Computed values

Q: What does DFT (PBE) give for NiFe (C2/m) (+1.5% uniaxial strain along [010])?
A: The volume is 11.4 Å³ per atom.
In experiments on unstrained NiFe (P4/mmm), the volume is 11.49 Å³/atom (diffraction).

Task: estimate the CHGNet 0.3.0 (machine-learned potential) result for monoclinic ordered In$_{0.25}$Ga$_{0.75}$N (Cm, no. 8) (ε$_{biax}$ = -1% in the (100) plane).
Answer: volume 12.6 Å³ per atom

Task: estimate the PBE+D3(BJ) result for cubic Ca$_{3}$CdF$_{8}$ (Pm-3m, no. 221).
Answer: formation energy -3.55 eV per atom

Q: What does HSE06 hybrid DFT give for tetragonal ordered Mg$_{0.5}$Zn$_{0.5}$O (P-4m2, no. 115) (ε$_{biax}$ = +1% in the (001) plane)?
A: The computed band gap is 3.41 eV.
As measured, Mg0.5Zn0.5O (alloy, P63mc) has a band gap of 4.5 eV (film).

Q: What does MACE-MPA-0 (machine-learned potential) give for In2Hf2O7 (C2/m)?
A: The lowest optical phonon at the zone centre (negative if imaginary) is 45.53 cm⁻¹.

Task: estimate the DFT (PBE) result for orthorhombic ZrTiGe$_{2}$Si$_{2}$ (F222, no. 22) (ε$_{biax}$ = +0.75% in the (001) plane).
Answer: longest distance from Si to its first shell of neighbours 2.970 Å and strain normal to the (001) plane -0.219 %

Q: What does optB86b-vdW give for Li2RhGaO4 (P-3m1)?
A: The volume is 11.4 Å³ per atom.

Task: estimate the DFT (PBEsol) result for hexagonal YHf$_{2}$Zr (P-6m2, no. 187) (pressurized to 0.5 GPa).
Answer: lattice constant a 3.236 Å, lattice constant c 10.32 Å, density 9.531 g/cm³, mean distance to the nearest neighbour 3.123 Å, shortest distance from Y to its first shell of neighbours 3.236 Å and longest distance from Y to its first shell of neighbours 3.286 Å